First-principles data

Within r²SCAN, Sc$_2$Ti$_2$Ru$_7$As$_6$ (No. 69) is found to have a cell volume per atom of 15.3 Å³ per atom.
Mn$_2$Ge$_3$O$_8$ (No. 12) was studied in r2SCAN+U+rVV10, where its cell volume per atom equals 10.6 Å³ per atom.
Within r2SCAN+U, Ti$_9$O$_{11}$ (No. 1) is found to have a cell volume per atom of 11.0 Å³ per atom.
KLi(NO$_3$)$_2$ (No. 148) was studied in r²SCAN, where its cell volume per atom equals 12.5 Å³ per atom.
Mg4P2Te (R-3m) was studied in r2SCAN+rVV10, where its cell volume per atom equals 25.5 Å³ per atom.
Within r2SCAN+rVV10, PuSBr (No. 59) is found to have a cell volume per atom of 30.1 Å³ per atom.
Within r2SCAN+rVV10, RbTlPbS$_2$ (No. 11) is found to have a cell volume per atom of 31.1 Å³ per atom.
Within PBEsol, Ti3Sb (Pm-3n) is found to have a cell volume per atom of 17.1 Å³ per atom. As measured, it has a volume of 17.76 Å³/atom (diffraction).
Within r2SCAN+rVV10, cubic perovskite CsYbF$_3$ is found to have a cell volume per atom of 19.0 Å³ per atom.
CeCl₂F (#15) was studied in r²SCAN, where its cell volume per atom equals 23.4 Å³ per atom.
black ZnP$_2$ was studied in r2SCAN+rVV10, where its cell volume per atom equals 19.4 Å³ per atom. In experiments on ZnP2 (P43212), the volume is 19.82 Å³/atom (diffraction).
beta-pyrochlore KOs$_2$O$_6$ was studied in PBEsol, where its cell volume per atom equals 14.3 Å³ per atom. When it is measured, the volume is 14.25 Å³/atom (diffraction).
Within r2SCAN+rVV10, KFe(CN)3 (Fm-3m) is found to have a cell volume per atom of 15.1 Å³ per atom.
Fe$_2$BeB$_2$ (No. 127) was studied in PBE, where its cell volume per atom equals 7.8 Å³ per atom.
Within r²SCAN, Mn$_2$Ge (No. 139) is found to have a cell volume per atom of 14.8 Å³ per atom.
LuFe2Si2 (Pbcm) was studied in r²SCAN, where its cell volume per atom equals 13.9 Å³ per atom.